Computed values

Within r2SCAN, a Fe-for-Zn substitution (FeZn) (site 3 of 5) in monoclinic MgZn5O6 in Cm, no. 8 (20% Fe substitution) is found to have an a-axis length of 11.91 angstrom, a unit-cell edge length b of 3.282 angstrom, a unit-cell parameter c of 7.560 angstrom, a mean dopant–neighbour distance over the 4 closest atoms of 1.982 angstrom and a ΔV_atom/V_atom of 0.985 %.
Within revPBE, the (11-20) surface plane of trigonal Mg2Zn2S3Se in P3m1, no. 156 (9.8 Å thick film) is found to have an ionization potential (IP) of 5.84 eV.
Within PBEsol, a (111) film of Zr3Al (thickness ≈ 8 Å) is found to have an electronic density of states near the Fermi level (within about 0.2 eV) of 1.783 states/eV per atom.
A neutral W-site vacancy (VW) in hexagonal TaWS2Se2 in P-6m2, no. 187 (24-atom supercell, referenced to the pure elements) was studied in PET-OMat-S (machine-learned potential) (remark: doubtful: it includes the strain energy of another functional's geometry), where its ΔE_f equals 5.70 eV.
HfZr2TiO8 in I-4 was studied in SevenNet-0 (machine-learned potential), where its mean atomic volume equals 11.3 A^3/atom.
Within PBEsol, a (001) film of NiGe (nickel germanide) (about 9 Å thick, with aluminum in place of the outermost germanium) (remark: doubtful) is found to have an electronic density of states near the Fermi level (within about 0.2 eV) of 0.412 states/eV per atom.
The (010) surface plane of monoclinic In3PAsSb in Cm, no. 8 (8.9 Å thick film) was studied in HSE06, where its calculated minimum direct energy gap equals 1.629 eV.
Within PBEsol, an In-for-Sn substitution (InSn) (site 2 of 2) in orthorhombic ordered Sn0.75Ge0.25O2 in Cmmm, no. 65 (1 of 6 replaced) is found to have an a-axis length of 6.667 angstrom, a unit-cell edge length b of 6.641 angstrom, a unit-cell parameter c of 6.309 angstrom, a mean dopant–neighbour distance over the 6 closest atoms of 2.141 angstrom and a ΔV_atom/V_atom of 1.334 %.
monoclinic GeHfSn2Si2N8 in Pm, no. 6 was studied in r2SCAN, where its calculated band gap equals 1.80 eV.
Within revPBE, a Sb-for-Sn substitution (SbSn) (next to 6 As) in cubic ordered SnAs0.75P0.25 in Pm-3m, no. 221 (1 of 16 replaced) (remark: doubtful: it includes the strain energy of another functional's geometry) is found to have an energy of substitution of 0.19 eV.
In the lab, undoped CuCl (F-43m) shows a band gap of 3.4 eV (4 K). Within PBE, a Te-for-Cl substitution (TeCl) in nantokite (copper(I) chloride) (1 of 16 replaced) is found to have a calculated largest energy gap near the Fermi level of 0.617 eV and a calculated electronic gap between occupied and empty levels of 0.000 eV.
Neutral antisite Au on the Sc sublattice (AuSc) in hexagonal ScAuGe in P63mc, no. 186 (36-atom supercell, referenced to the pure elements) was studied in PET-OMat-S (machine-learned potential), where its ΔE_f equals 2.82 eV.
The (11-20) surface plane of rhombohedral ordered Cd0.5Zn0.5Se in R3m, no. 160 (8.3 Å thick film) was studied in HSE06@PBE, where its ionization potential (IP) equals 6.32 eV.
tetragonal NbV5Sn2 in P-4m2, no. 115 was studied in AM05, where its formation energy equals -0.11 eV/atom.
Within PBEsol, the (10-10) surface plane of rhombohedral MoIr in R-3m, no. 166 (3.9 Å thick film) is found to have a work function φ of 4.82 eV.
Within PBEsol, the (11-20) surface plane of trigonal TiAlN2 in P3m1, no. 156 (9.5 Å thick film) is found to have a γ_surf of 1.79 J/m2.